Simulation summary

orthorhombic CuAc$_2$Si$_2$ (Cmcm) by DFT (r2SCAN) → formation energy per atom -0.61 eV/atom
trigonal OsRe$_3$ZrCe (P$\bar{3}$m1) by DFT (PBE) → formation energy per atom -0.25 eV/atom
monoclinic ZrKRbO$_3$ (C2/c) by r²SCAN+rVV10 → formation energy per atom -2.71 eV/atom
TaPtGe (Pnma) by DFT (r2SCAN) → formation energy per atom -0.44 eV/atom
tetragonal PbPt$_2$Lu$_2$Gd$_3$ (I$\bar{4}$2m) by DFT (r2SCAN) → formation energy per atom -0.90 eV/atom
rhombohedral HgBaO$_2$ (R$\bar{3}$m) by DFT (r2SCAN) → formation energy per atom -1.78 eV/atom
Heusler AlHfPd$_2$ (Fm$\bar{3}$m) by DFT (r2SCAN) → formation energy per atom -0.83 eV/atom
TiTeS (P3m1) by r²SCAN+D4 → formation energy per atom -1.19 eV/atom
SrZnCl4 (I41/a) by DFT (r2SCAN) → formation energy per atom -2.12 eV/atom
cubic Cu$_7$Rh (Fm$\bar{3}$m) by DFT (r2SCAN) → formation energy per atom 0.00 eV/atom
monoclinic Be$_2$Y$_2$SiO$_7$ (P2$_1$) by DFT (LDA) → formation energy per atom -3.48 eV/atom
monoclinic IrCoK$_2$S$_4$ (C2/m), spin polarisation off by r²SCAN+rVV10 → formation energy per atom -0.84 eV/atom
La2MgGa2 (P4/mbm) by DFT (PBEsol) → formation energy per atom -0.48 eV/atom
orthorhombic Pt$_5$Ba$_4$Cs (Cmcm) by DFT (PBE) → formation energy per atom -0.66 eV/atom
LaRu2SiN (Cmcm) by DFT (PBEsol) → formation energy per atom -0.81 eV/atom
orthorhombic thorium ditelluride (ThTe$_2$) (Immm) by r²SCAN+rVV10 → formation energy per atom -1.41 eV/atom
hexagonal Ni$_4$Co$_2$Ge$_3$ (P6$_3$/mcm) by DFT (r2SCAN) → formation energy per atom -0.17 eV/atom
tetragonal Pd$_5$Zr$_3$ (P4/nmm) by DFT (r2SCAN) → formation energy per atom -0.74 eV/atom
orthorhombic GaCu$_5$ (Pmmn) by DFT (r2SCAN) → formation energy per atom -0.08 eV/atom
cubic Cu$_4$MgY (F$\bar{4}$3m) by DFT (r2SCAN) → formation energy per atom -0.22 eV/atom
LiIrSe2 (P63/mmc) by DFT (r2SCAN) → formation energy per atom -0.70 eV/atom
Fe2P-type dimanganese phosphide by DFT (r2SCAN) → formation energy per atom -0.54 eV/atom
argutite (germanium oxide) by r²SCAN+rVV10 → formation energy per atom -1.90 eV/atom; vs measured: formation enthalpy = -580.1 kJ/mol (298.15 K)
K2HgSiO4 (C2) by DFT (LDA) → formation energy per atom -2.08 eV/atom
monoclinic CuSrC (C2/m) by DFT (r2SCAN) → formation energy per atom -0.03 eV/atom
spinel magnesium thioaluminate by r²SCAN+rVV10 → formation energy per atom -1.40 eV/atom
cubic Mg$_2$ScLi (Fm$\bar{3}$m) by DFT (r2SCAN) → formation energy per atom 0.06 eV/atom
monoclinic PbBr$_3$ (P2$_1$/c) by r²SCAN+rVV10 → formation energy per atom -0.74 eV/atom
orthorhombic CuMg$_2$ (Fddd) by DFT (r2SCAN) → formation energy per atom -0.10 eV/atom; vs measured: formation enthalpy = -6.95 kcal/mol (298 K)
tetragonal LuLiTe$_2$ (I4$_1$/amd) by r²SCAN+rVV10 → formation energy per atom -1.43 eV/atom
cubic Rh$_7$Mg$_4$P$_6$ (Im$\bar{3}$m) by DFT (PBEsol) → formation energy per atom -0.83 eV/atom
orthorhombic cuprous iodide (CuI) (Pbam) by r²SCAN+rVV10 → formation energy per atom -0.17 eV/atom; vs measured: CuI (marshite, F-43m): formation enthalpy = -67.8 kJ/mol, or -0.351 eV/atom (298 K)